First-principles data

Formula  Symmetry  System  Method  Remark  Result  lab value
dicalcium nitride hydride(10-10) surface  P-3m1  slab thickness = 6.0 Å  PBEsol  -  electron affinity χ 1.60 eV  -
FeB-type titanium monosilicide(010) surface  Pnma  slab thickness = 11.0 Å  PBE  -  E_surf 1.92 J/m²  -
Bi3Se4  R-3m  two-dimensional (2D) nanosheet, 2-layer-thick film  LDA  -  density of states within about 0.2 eV of the Fermi energy 0.351 states/eV per atom  -
AlPd  -  film with its surfaces parallel to the (110) planes, ~9 Å thick  PBEsol  -  density of states within about 0.2 eV of the Fermi energy 0.395 states/eV per atom  -
ordered Ga0.6Al0.4As  R3m  antimony-for-arsenic substitution (site 1 of 5), 1 of 20 replaced  revPBE+D3(BJ)  doubtful: it includes the strain energy of another functional's geometry  substitution energy E_sub 0.73 eV  -
2H-tungsten(IV) telluride  P6_3/mmc  two-dimensional (2D) nanosheet, 4-layer-thick film  rVV10  -  electron affinity χ 3.88 eV  -
MoReS3Te  P3m1  neutral Re interstitial, 24-atom cell  PBE+D3(BJ)  -  density of states within about 0.4 eV of the Fermi energy 0.253 states/eV per atom  -
bismuth sulphide  R-3m  two-dimensional (2D) nanosheet, 2-layer-thick film  r²SCAN+D3(BJ)  -  cleavage energy 0.31 J/m²  -
cubic sodium metatantalate  Pm-3m  -  LDA  -  lattice constant a 3.919 Å; ρ_calc 6.950 g/cc; ⟨d_NN⟩ 2.122 Å; average distance between Ta and its 6 nearest neighbours 1.960 Å  a = 3.88 Å (perovskite); NaTaO3 (perovskite type, Pnma): density = 7.119 g/cm³ (X-ray cell volume)
HfLi8O6  R-3  nitrogen-for-oxygen substitution, N doping level: 16.7%  r²SCAN+rVV10  -  M_tot per cell 1 μ_B; highest spin magnetic moment among all atomic sites 0.546 μ_B  -
InAgAu(11-20) surface  R3m  slab thickness = 4.7 Å  PBEsol  doubtful: the k-mesh, or the interpolation on it, may be too coarse  density of states within about 0.2 eV of the Fermi energy 0.448 states/eV per atom  -
Sn3Ge2SiN8  Pm  -  PBEsol  doubtful  mean clamped-ion dielectric constant 5.722; directionally averaged long-wavelength refractive index 2.392  -
BiSb3Se2Te4(010) surface  Cm  slab thickness = 4.2 Å  PBE+D3(BJ)  -  E_surf 0.41 J/m²  -
AlYSi  Cmcm  -  PET-MAD-S 1.6 (machine-learned potential)  -  formation enthalpy -0.68 eV/atom  -
TeSe5  P1  -  WC  doubtful: it includes the strain energy of another functional's geometry  ΔE_mix vs. P3121 Te and P3121 Se -6.970 meV/atom  -
NiPt2Co  Pmmm  -  AM05  -  density of states within about 0.2 eV of the Fermi energy 1.206 states/eV per atom; mean magnitude of the group velocity on the Fermi surface 3.062 10⁵ m/s; spin polarization near the Fermi level -55.45 %; highest spin magnetic moment among all atomic sites 1.957 μ_B  -
SnZrBa2O6  P4/mmm  neutral oxygen-site vacancy (next to 2 Sn), relative to the pure elements, supercell of 30 atoms  PBEsol  -  formation enthalpy 4.39 eV  -
Zn2Cd3Se4Te  Cm  -  PET-MAD-S 1.6 (machine-learned potential)  -  bulk modulus B_0 49 GPa  -
NbTaN  P3m1  neutral nitrogen-site vacancy, supercell size: 27 atoms  RPBE  -  density of states within about 0.4 eV of the Fermi energy 0.491 states/eV per atom  -
ε-tungsten hemicarbide  -  boron-for-carbon substitution (site 2 of 2), 1 of 9 replaced  PET-OMAD-S (machine-learned potential)  -  substitution energy E_sub -0.15 eV  -
NbWSi4  C2/m  rhenium-for-niobium substitution, 1 of 6 replaced  PBE  -  lattice constant a 8.618 Å; lattice parameter b 3.251 Å; c-axis length 6.498 Å; ⟨d⟩ from the doped site to its 10 NNs 2.653 Å; relative variation of the volume per atom -1.088 %  -
Ga2NP(11-20) surface  P3m1  slab thickness = 7.1 Å  PBE  -  E_vac − E_VBM 5.35 eV  -
ordered Al0.75Ga0.25N  P6_3mc  -  LDA  doubtful: it includes the strain energy of another functional's geometry  formation enthalpy -1.45 eV/atom  -
GaAl3PAs3  Pm  -  r2SCAN  -  formation enthalpy -0.60 eV/atom  -
nickeline (nickel monoarsenide)  -  (11-20) surface, slab thickness = 3.6 Å  PBEsol  doubtful: it includes the strain energy of another functional's geometry  E_surf 0.79 J/m²  -
ZrHfAl4C5  Cm  germanium-for-aluminum substitution (site 2 of 4), 1 of 12 replaced  RPBE  doubtful: it includes the strain energy of another functional's geometry  substitution energy E_sub 0.84 eV  -
ZrHfCN(11-20) surface  R3m  slab thickness = 6.5 Å  PBEsol  -  E_surf 3.36 J/m²  -
ordered Hf0.75Ti0.25O2  I-42m  -  PBE  doubtful: it includes the strain energy of another functional's geometry  alloy formation enthalpy from the P42/nmc parent compounds HfO2 and TiO2 -28.79 meV/atom  -
MoHfSi(001) surface  Pnma  slab thickness = 4.1 Å  PBE  -  ⟨d_NN⟩ 2.589 Å; vertical distance between the film's topmost and bottommost nuclei 2.414 Å; shortest nearest-neighbor distance 2.506 Å  -
Ti2OS2(11-20) surface  P-6m2  slab thickness = 6.7 Å  PBE  doubtful: it includes the strain energy of another functional's geometry  E_surf 0.95 J/m²  -
SnO  Pmn21  sheet, 2 layers  HSE06  -  calculated band gap 2.83 eV  SnO (P4/nmm): optical gap = 4.2 eV (nanostructure, 1 layer, electron energy-loss onset)
TiGeSi  C2/c  -  RPBE  -  density of states within about 0.2 eV of the Fermi energy 0.375 states/eV per atom  -